Simulation summary

When SnGeS2 [Cm] is calculated with PBEsol, the minimum distance between any two atoms is 2.577 Å.
When the (110) surface of zinc-blende GaP [F-43m] (5.8 Å film) is calculated with PBEsol+D3(BJ), the γ_surf is 1.20 J m-2. Experimentally, the (110) surface of GaP (F-43m) has a surface energy of 1.9 J/m² (zinc-blende, (110) face).
When HfZr7N8 [I4/mmm] is calculated with PBE, the DOS near EF (about ±0.4 eV) is 0.324 states/eV per atom.
When Hg substituting for Mg in Mg3ZnTe4 [P-43m] (1 in 12) is calculated with r2SCAN, the computed largest Eg near the Fermi energy is 2.080 eV and the computed occupied-unoccupied gap is 2.080 eV.
When Mo2WO9 [Cmmm] is calculated with r2SCAN (remark: doubtful: the gap is so narrow that the bands may be inverted), the harmonic average of the effective mass of holes over crystal directions is 1.835 m0.
We ran GW (G₀W₀@PBE) on SnSi3 [C2/m] and found that its computed band gap is 0.57 eV.
When chalcopyrite CuInS2 is calculated with PBE, the length of lattice vector a is 5.571 Å, the lattice parameter c is 11.22 Å, the D_calc is 4.625 g cm⁻³, the mean NN distance is 2.374 Å and the minimum distance between any two atoms is 2.327 Å. When CuInS2 (I-42d) is measured, a = 5.527, c = 11.149 Å (powder X-ray diffraction) and the density is 4.75 g/cm³ (chalcopyrite).
We ran PBE on a neutral H interstitial defect (H_i) in HfZrTi2O8 [P2] (36-atom cell, from the pure elements) and found that its defect formation energy is 0.87 eV.
We ran PBEsol on InGaSb2 (11-20) [P3m1] (6.7 Å film) and found that its γ_surf is 0.43 J m-2.
When delta′-Ti2N (001) (8.8 Å film) is calculated with r2SCAN, the DOS near EF (about ±0.2 eV) is 0.487 states/eV per atom.
When IrRu [C2/m] is calculated with LDA (remark: doubtful: it includes the strain energy of another functional's geometry), the mixing energy relative to Ru and Ir in the P63/mmc structure is -80.72 meV per atom.
We ran revPBE+D3(BJ) on the (110) surface of Sb2AsS2 [C2/m] (3.7 Å film) and found that its E_vac − E_VBM is 4.88 eV.
When an O-on-N substitution (O_N) (next to 6 Hf) in Hf3ZrN4 [Pm-3m] (1 in 16) is calculated with PBE, the DOS near EF (about ±0.4 eV) is 0.293 states/eV per atom.
We ran PBEsol on Pt2GeSi (100) [Pmn2_1] (7.3 Å film) and found that its mean NN distance is 2.403 Å, its separation of the film's two opposite outermost atomic planes is 5.803 Å and its minimum distance between any two atoms is 2.341 Å.
We ran HSE06 on a free-standing 2D crystal of BiSbSe2Te [R3m] (3 layers) and found that its computed minimum vertical band gap is 0.833 eV. As measured, bulk BiSbSe2Te (alloy, R-3m) has a band gap of 0.16 eV (300 K, onset of infrared transmittance).
We ran LDA on delafossite PdCoO2 (11-20) [R-3m] (7.0 Å film) and found that its computed band gap is 0.00 eV. In experiments on bulk PdCoO2 (delafossite, R-3m), the band gap is 0 eV (metallic, no gap).